DFT results

gallium aluminum nitride (GaAl2N3) in Cm was studied in GLLB-SC, where its calculated minimum direct band gap equals 4.951 eV. In experiments on GaAl2N3 (alloy, P63mc), the band gap is 4.87 eV (film, optical transmittance and reflectance).

G-phase Co16Nb6Ge7 was studied in PBE, where its a-axis lattice constant equals 11.38 Å. Measurements on it find a = 11.495 Å (Mg6Cu16Si7 type).

Hg6SSe5 in Cm was studied in r2SCAN (remark: doubtful), where its formation energy equals -0.23 eV/atom.

Within MACE-MPA-0 (machine-learned potential), TiSi3O8 in P3m1 (ε_[1-100] = +1.2%, uniaxial) is found to have a volume of 18.2 Å³/atom.

RuCoSi2 in P4/mmm (at 9 GPa) was studied in LDA, where its density of states within about 0.2 eV of the Fermi energy equals 0.440 states/eV per atom.

Within PBEsol, InFe3O6 in R3 is found to have a harmonic mean of the directional hole effective masses of 1.846 m_e and a largest atomic spin magnetic moment of 3.749 μ_B.

Within LDA, LaScPb intermetallic in I4/mmm is found to have a calculated band gap of 0.00 eV.

molybdenum tantalum tungsten nitride (MoTaW2N4) in P2/m (at 2.5 GPa) was studied in r2SCAN, where its a-axis lattice constant equals 5.104 Å, its cell length b equals 3.421 Å, its lattice constant c equals 5.123 Å, its crystal density equals 14.21 g cm⁻³, its average nearest-neighbor distance equals 2.135 Å and its average Mo-site bond length (6 nearest neighbors) equals 2.204 Å.